DFT results

EAM (force field) gives PtAuCu6 (Fm-3m) a VRH shear modulus G of 36.90 GPa, an E_VRH of 100.5 GPa, a frequency of the highest optical mode at Γ in the computed cell of 255.4 cm^-1, an AuCu3–PtCu3 mixing energy (Pm-3m endmembers as reference) of 41.93 meV atom⁻¹, a Poisson's ratio (Voigt–Reuss–Hill average) of 0.361 and a longitudinal wave velocity of the polycrystalline aggregate of 3.617 km/s. GGA-PBEsol predicts that rutile MgF2 (P42/mnm) has a VRH shear modulus G of 50.64 GPa, an E_VRH of 129.6 GPa, a C11 of 132.9 GPa, a C12 of 88.59 GPa and a C13 of 62.07 GPa. When it is measured, the shear modulus is 53.9 GPa, the Young's modulus is 117 GPa (tetragonal, ceramic), the C11 is 138 GPa (single crystal), the C12 is 87 GPa (tetragonal, single crystal, 298 K) and the C13 is 64.17 GPa (single crystal, 300 K). PET-OMAD-S (machine-learned potential) gives CaBGeH (P3m1) a VRH shear modulus G of 76.47 GPa, an E_VRH of 174.6 GPa, a C11 of 240.1 GPa, a C12 of 19.59 GPa, a C13 of 23.66 GPa and a C33 of 138.4 GPa. PET-OMAD-S (machine-learned potential) predicts that zincblende GaP has a VRH shear modulus G of 45.04 GPa, an E_VRH of 113.4 GPa, a C11 of 119.0 GPa, a C12 of 58.15 GPa, a C44 of 58.58 GPa and a frequency of the highest optical mode at Γ in the computed cell of 355.3 cm^-1. In experiments on GaP (F-43m), the shear modulus is 56.5 GPa, the Young's modulus is 142 GPa, the C11 is 141.2 GPa (single crystal, 300 K), the C12 is 62 GPa (cubic) and the C44 is 70.47 GPa (zincblende, single crystal, 300 K, n-type, 1-8e16 cm-3). PET-OMAD-S (machine-learned potential) gives Sc4BiSb3 (Pm-3m) a VRH shear modulus G of 36.05 GPa, an E_VRH of 91.64 GPa, a frequency of the highest optical mode at Γ in the computed cell of 215.0 cm^-1, a ScSb–ScBi mixing energy (Fm-3m endmembers as reference) of 1.908 meV atom⁻¹, a Poisson's ratio (Voigt–Reuss–Hill average) of 0.271 and a longitudinal wave velocity of the polycrystalline aggregate of 4.268 km/s. PET-OMAD-S (machine-learned potential) gives Ga3AlAs4 (P-4m2) a VRH shear modulus G of 36.84 GPa, an E_VRH of 92.81 GPa, a Poisson's ratio (Voigt–Reuss–Hill average) of 0.260, an estimated Vickers hardness (empirical correlation) of 5.563 GPa, a longitudinal wave velocity of the polycrystalline aggregate of 4.821 km/s and a shear sound speed (polycrystalline) of 2.746 km/s. PET-OMat-S (machine-learned potential) predicts that YMgGe (P63/mmc) has a VRH shear modulus G of 42.29 GPa, an E_VRH of 103.5 GPa, a Poisson's ratio (Voigt–Reuss–Hill average) of 0.223, a longitudinal wave velocity of the polycrystalline aggregate of 5.016 km/s, a shear sound speed (polycrystalline) of 2.995 km/s and a Debye temperature Θ_D from the average sound velocity of 353.2 K. PET-OMAD-S (machine-learned potential) gives MoP (I41md) a VRH shear modulus G of 89.91 GPa, an E_VRH of 237.4 GPa, a C11 of 331.6 GPa, a C12 of 197.9 GPa, a C13 of 162.6 GPa and a C33 of 287.2 GPa. rSCAN predicts that fluorite-type BaCl2 has a VRH shear modulus G of 12.96 GPa, an E_VRH of 34.32 GPa, a C11 of 55.56 GPa, a C12 of 21.08 GPa and a C44 of 10.69 GPa. EAM (force field) gives TiMoCu2 (P4mm) (remark: doubtful: it relaxed to a cell whose proportions differ from the given one's by over 8%) a VRH shear modulus G of 57.13 GPa, an E_VRH of 149.0 GPa, a C11 of 185.4 GPa, a C12 of 110.4 GPa, a C13 of 103.1 GPa and a C33 of 146.8 GPa. PET-OMAD-S (machine-learned potential) gives calcite-type InBO3 a VRH shear modulus G of 74.04 GPa, an E_VRH of 192.6 GPa, a C11 of 319.6 GPa, a C12 of 134.2 GPa, a C13 of 105.6 GPa and a C33 of 185.8 GPa. SevenNet-0 (machine-learned potential) gives RuAgRh2 (P3m1) a VRH shear modulus G of 43.42 GPa, an E_VRH of 122.1 GPa, a C11 of 298.3 GPa, a C12 of 214.7 GPa, a C13 of 160.6 GPa and a C33 of 284.6 GPa.